Computed values

| crystal | symmetry | case | method | remark | result | observed |
|---|---|---|---|---|---|---|
| TaW3S5Te3 | Pm | - | rev-vdW-DF2 | - | near-Fermi-level density of states (DOS, window half-width ≈ 0.4 eV) 0.350 states/eV per atom | - |
| C1 Cu3 S4 | I$\bar{4}$2m | +1% uniaxial strain along [001], other dimensions held | HSE06 hybrid DFT | - | strain energy 0.661 meV/atom; uniaxial stress σ (positive in tension) 1.232 GPa | - |
| Hf1 S1 Se2 Ta1 Te1 | C2/m | -0.8% biaxial strain in the (010) plane | rev-vdW-DF2 | - | volume 24 Å3/atom | - |
| Bi2 Ge1 Se2 Te2 | R$\bar{3}$m | - | PET-OMAD-S (machine-learned potential) | doubtful: it relaxed to a cell whose proportions differ from the given one's by over 8% | incompressibility 45 GPa | - |
| TiRhCo2 | P4/mmm | - | r2SCAN+SOC | doubtful: a missing or small moment may come from starting with too little spin, or none | near-Fermi-level density of states (DOS, window half-width ≈ 0.2 eV) 1.056 states/eV per atom | - |
| F6 Hf1 Nb1 | Fm$\bar{3}$m | - | WC | doubtful: a missing or small moment may come from starting with too little spin, or none | near-Fermi-level density of states (DOS, window half-width ≈ 0.2 eV) 1.197 states/eV per atom; Voigt–Reuss–Hill shear modulus 27.26 GPa; E$_{VRH}$ 75.10 GPa; C$_{11}$ 276.2 GPa; C$_{12}$ 15.29 GPa; C$_{44}$ 1.04 GPa | - |
| N2 Sc1 Y1 | R$\bar{3}$m | - | r2SCAN meta-GGA | - | volume 13 Å3/atom | - |
| delafossite AgInO$_{2}$ | - | -1% biaxial strain in the (11-20) plane | GAM | - | volume 16 Å3/atom | unstrained AgInO2 (R-3m): volume = 14.63 Å³/atom (diffraction) |
| Ga1 Pt1 Zr4 | I422 | - | BLYP | doubtful: it includes the strain energy of another functional's geometry | formation enthalpy -0.6 eV/atom | - |
| Al1 Co1 Ir1 Nb1 | P4$_{2}$/mmc | - | SCAN | - | near-Fermi-level density of states (DOS, window half-width ≈ 0.2 eV) 0.277 states/eV per atom; spin polarization P close to the Fermi level 58.24 %; maximum local spin moment 1.699 μ_B | - |
| Nb2 Re2 S7 Te1 | Pm | +0.5% uniaxial strain along [010] | r2SCAN+rVV10 | - | effective mass of electrons 1.44 m0 | - |
| C1 N4 Nb1 V4 | R3m | - | MACE-MPA-0 (machine-learned potential) | - | lowest ω$_{opt}$(Γ) (< 0 if imaginary) 17.75 cm-1 | - |
| Hf1 Se2 Te2 V1 | P3m1 | - | PBEsol+DMFT | - | largest local d moment surviving at long times in the paramagnet 1.428 μ_B; largest instantaneous d-shell magnetic moment 2.229 μ_B; quasiparticle mass enhancement factor m*/m$_{b}$ 2.334 | - |
| Au3 Cd1 | I4/mmm | +2% uniaxial strain along [110] | PET-OMat-S (machine-learned potential) | - | strain energy 0.893 meV/atom; uniaxial stress σ (positive in tension) 0.669 GPa | - |
| alpha-Bi$_{2}$SeO$_{5}$ | Aem2 | +4.5% biaxial strain in the (010) plane | rVV10 | - | volume 17 Å3/atom | unstrained Bi2SeO5 (Aem2): volume = 15.91 Å³/atom (293 K, diffraction) |
| Al1 In5 P4 Sb2 | Cm | - | DFT (PBEsol) | - | formation enthalpy -0.2 eV/atom | - |